First-principles data

rev-vdW-DF2 gives PbSn3O4 [Cm] (pressure: 2 GPa) a hole mass (harmonic mean over directions) of 1.252 m_e.
PBEsol gives TiYLu2O6 [R32] a largest spin moment on one atom of 0.762 μB.
SevenNet-0 (machine-learned potential) predicts that VW2TaO8 [Cmm2] (remark: doubtful: it relaxed to a cell whose proportions differ from the given one's by over 8%) has a volume of 12.0 Å³ per atom.
PBE predicts that Ni3Pt [R-3m] has a density of states within about 0.2 eV of the Fermi level of 1.597 states/eV per atom, a mean Fermi velocity of 2.682 10⁵ m/s, a spin polarisation near the Fermi level of -76.65 % and a largest spin moment on one atom of 0.754 μB.
PBE gives BaMnSb2 [I4/mmm] (+1% biaxial strain in the (001) plane) a largest spin moment on one atom of 3.807 μB, an energy relative to the unstrained cell of 1.428 meV/atom and a mean in-plane stress, positive in tension of 0.740 GPa. Experimentally, BaMnSb2 (I4/mmm) has an ordered moment of 3.95 μB (for Mn, at 4 K, by neutron diffraction, on a single crystal).
PBEsol predicts that ScMn2Sb2 [P-3m1] ((0001) biaxial strain, ε = -1.2%) has a strain normal to the (0001) plane of 1.493 %.
PET-OMAD-S (machine-learned potential) predicts that Pd2LiBi [Fm-3m] has a volume of 16.8 Å³ per atom.
optB88-vdW+U gives Ni3N4 [Fd-3m] a density of states within about 0.4 eV of the Fermi level of 0.525 states/eV per atom.
PBE gives IrNi3Si4 [Pm] a volume of 12.9 Å³ per atom.
HSE06@PBE gives Cd2HgS3 [I-4m2] ((001) biaxial strain, ε = +2%) (remark: doubtful: the k-mesh, or the interpolation on it, may be too coarse) a calculated band gap of 1.26 eV.
r2SCAN gives L10 iron palladium a volume of 13.7 Å³ per atom.
r2SCAN gives LaYAl2O6 [P4/mmm] a volume of 10.4 Å³ per atom.
PBE predicts that Pd2HgAg [C2/m] ((010) biaxial strain, ε = +1%) has a longest distance from Ag to its first shell of neighbours of 2.953 Å and a strain normal to the (010) plane of -1.095 %.
LDA predicts that GaAl2P3 [P3m1] has a mean electron effective mass of 0.33 electron masses.
PET-OMAD-S (machine-learned potential) gives Pb6S3Se2Te [P4/mmm] (pressure: 2 GPa) a volume of 27.1 Å³ per atom.
PBE predicts that Pb2ZrHfO6 [P4mm] has a lowest optical phonon at the zone centre (negative if imaginary) of -70.98 cm⁻¹, a mean electronic relative permittivity of 6.005, a long-wavelength refractive index (mean over directions) of 2.450 and a birefringence (extraordinary less ordinary index) of -0.070.
r2SCAN gives a 2D slab of H2MnO2 (biaxially strained in plane by -1%) a calculated band gap of 0.83 eV.
LAK gives PbNdZnTaO6 [F-43m] a volume of 13.1 Å³ per atom.
PBE0@PBE predicts that NaPdPSe4 [I4/mcm] ((100) biaxial strain, ε = -1.5%) has a calculated band gap of 2.28 eV.
PBEsol gives Al3PAs2 [P3m1] a density of 3.282 g/cm³, a mean distance to the nearest neighbour of 2.413 Å, a lattice constant a of 3.967 Å, a lattice constant c of 9.719 Å and a mean distance from the Al site to its 4 nearest neighbours of 2.430 Å.
r2SCAN gives KAu3S2 [C2/m] a volume of 26.4 Å³ per atom.
PBEsol gives wurtzite lithium bromide (-3% strain applied along the [1-100] axis) an energy relative to the unstrained cell of 1.156 meV/atom and a uniaxial stress, positive in tension of -0.461 GPa.
LDA predicts that Pt6TaGeSi [P-6] (remark: doubtful: it includes the strain energy of another functional's geometry) has a formation energy of -0.44 eV per atom.
r2SCAN gives Pt3Ag [Pm-3m] a mean Fermi velocity of 4.351 10⁵ m/s.